Calculated properties

vdW-DF-cx gives orthorhombic perovskite OsNaO3 an incompressibility of 158 GPa. Experiment gives it a bulk modulus of 152 GPa (orthorhombic perovskite, synchrotron XRD compression to 41 GPa).

r²SCAN gives KSbSe2 [#2] a cell parameter a of 6.535 Å, a unit-cell edge length b of 6.520 Å, a c-axis lattice parameter of 12.510 Å, a unit-cell parameter α of 98.15 °, a lattice parameter β of 99.22 ° and a lattice angle γ of 102.35 °.

revPBE+D3 predicts that Cd4As2I3 [Pa-3] has a cell parameter a of 12.910 Å. When it is measured, a = 12.993 Å (diffraction).

revTPSS predicts that ZnCr2O4 [Fd-3m] has a cell parameter a of 8.339 Å. In the lab, it shows a = 8.329 Å (298 K, diffraction).

r2SCANh gives Sn3Y5 [#193] a heat of formation of -0.9 eV per atom. When Sn3Y5 (P63/mcm) is measured, the formation enthalpy is -582.4 kJ/mol (calorimetry).

GGA-PBEsol gives α-bismuth(III) selenide a longitudinal sound velocity of 2.75 km s⁻¹, a v_T of 1.63 km s⁻¹ and a Debye temperature of 170 K. Experimentally, Bi2Se3 (R-3m) has a Debye temperature of 180 K.

PBE+D3 predicts that NiLuSi3 [#65] has a cell parameter a of 3.851 Å, a unit-cell edge length b of 20.723 Å and a c-axis lattice parameter of 3.842 Å.

revTPSS gives NaCeP2Se6 [P21/c] a mean atomic volume of 26 Å³ per atom. When it is measured, the volume is 25.52 Å³/atom (293 K, diffraction).

vdW-DF3-opt2 gives B33 NiZr [#63] a cell parameter a of 3.286 Å, a unit-cell edge length b of 9.919 Å and a c-axis lattice parameter of 4.032 Å. As measured, it has a = 3.262, b = 9.972, c = 4.103 Å (orthorhombic Cmcm, 300 K, powder XRD, on the paper's own axes).

r2SCAN-L gives rock-salt titanium carbide [#225] a heat of formation of -0.9 eV per atom. Experimentally, it has a formation enthalpy of -184.5 kJ/mol (298 K).

HSEsol predicts that Ti4O7 [P-1] has a cell parameter a of 5.553 Å, a unit-cell edge length b of 6.901 Å, a c-axis lattice parameter of 7.044 Å, a unit-cell parameter α of 64.28 °, a lattice parameter β of 71.09 ° and a lattice angle γ of 75.11 °. In experiments on Ti4O7 (P-1), a = 5.593 Å (X-ray diffraction, on the paper's own axes).

RPA gives theta-copper dialuminide (on the r2SCAN structure) an incompressibility of 96 GPa. Experiment gives CuAl2 (I4/mcm) a bulk modulus of 117 GPa (powder, equation of state fit).